Calculated properties

Formula & Symmetry & System & Theory & Remark & Result & observed \\
\hline
BaHgS2 & Pmc2_1 & - & r2SCAN & - & heat of formation -1.37 eV per atom & - \\
CsCl-type CsI & Pm-3m & - & MS2 & without LO-TO splitting & highest phonon wavenumber at q = 0 (without LO–TO splitting) 55 cm⁻¹ & highest zone-centre phonon = 63.7 cm⁻¹ (give or take 1.7) \\
half-Heusler LuPtBi & - & - & SCAN & - & longitudinal sound speed 3.69 km/s; shear wave velocity 1.99 km/s; Debye temperature (Θ_D) 230 K & Debye temperature = 190 K (cubic half-Heusler, calorimetric, specific heat) \\
NbIr & P4/mmm & - & r²SCAN+rVV10 & - & atomic volume 15.7 Å3/atom & volume = 15.65 Å³/atom (diffraction) \\
rock-salt EuTe & Fm-3m & - & r²SCAN+rVV10 & the same as without the splitting, since it is a metal in r²SCAN+rVV10 & frequency of the highest optical mode at Γ with LO–TO splitting 116 cm⁻¹ & EuTe (phase not stated): zone-centre LO phonon = 145 cm⁻¹ (1.8 K, resonant Raman scattering) \\
BGO (Bi4Ge3O12) & - & - & AM05 & - & theoretical band gap E_g 3.64 eV & band gap = 4.1 eV (eulytite, 298 K, approximate) \\
In2Te3 & Imm2 & - & vdW-DF3-opt2 & - & a 4.391 Å; cell length b 13.163 Å; cell parameter along the c axis 6.206 Å & - \\
CuB2O4 & I-42d & on the r2SCAN structure & PBEsol & on the structure from r²SCAN, of the electrons alone, at long wavelengths & RI 2.26; birefringence Δn 0.272 & refractive index = 1.75 (at 589 nm), size of the birefringence = 0.0031 (at 800 nm, 293 K, static birefringence at the 1.55 eV probe energy) \\
alpha-As & - & - & HSE06+D3 & - & elastic constant C33 68.3 GPa; elastic constant C44 72.4 GPa; elastic constant C66 65.8 GPa & C33 = 59.11 GPa (295 K, quoted from Pace et al.), C44 = 22.5 GPa (single crystal, ultrasonic pulse echo), C66 = 50 GPa (single crystal, ultrasonic pulse echo) \\
Tl3TaS4 & I-43m & - & revTPSS & - & a 7.684 Å & a = 7.67 Å (diffraction) \\
NaCaB5O6(OH)6·5H2O & P-1 & - & LDA & - & orientation-averaged shear modulus G 27.4 GPa; polycrystalline Young's modulus E 71.0 GPa; Poisson's ratio of a randomly oriented polycrystal 0.297; elastic constant C11 111 GPa; elastic constant C12 31.7 GPa; elastic constant C13 34.9 GPa & - \\
YB6 & Pm-3m & - & r²SCAN+D3 & - & bulk modulus 183 GPa & bulk modulus = 165.9 GPa (cubic CaB6-type, 300 K, synchrotron X-ray diffraction in diamond anvil cell) \\